GaAl2N3 (Cmc21); DFT-r2SCAN; calculated E_g 3.9 eV [expt.: GaAl2N3 (alloy, P63mc): band gap 4.87 eV (film, optical transmittance and reflectance)]
HfTi4Se10 (P-3m1), +1.5% biaxial strain in the (0001) plane; DFT-PBE; density of states N(E) averaged over approximately E_F ± 0.4 eV 0.288 states/eV per atom
In (I41/amd); PET-OMat-S (machine-learned potential); volume 29 Å³/atom [expt.: In (I4/mmm): volume 25.49 Å³/atom (diffraction)]
BiGeMg₁₀ (C2), (001) in-plane biaxial strain of +1.6%; DFT-PBE; volume 23 Å³/atom
Hf3Ti2N5 (R-3m), +2% uniaxial strain along [0001], other dimensions held; PET-OMAD-S (machine-learned potential); strain energy E_s 4.699 meV/atom; stress along the uniaxial loading direction (positive for tension) 7.133 GPa
Pb2SSe, sheet, +2% uniaxial strain in its plane, at right angles to a shortest lattice vector; HSE06@PBE (remark: doubtful); electron affinity χ 2.9 eV
monoclinic hafnium dioxide (P2₁/c); DFT (LDA); calculated E_g (direct) 3.981 eV [expt.: smallest direct gap 5.61 eV (monoclinic, powder, 300 K, diffuse reflectance)]
ZnTe (P63mc); RPBE; calculated E_g (direct) 1.070 eV [expt.: ZnTe (F-43m): band gap 2.26 eV (298 K)]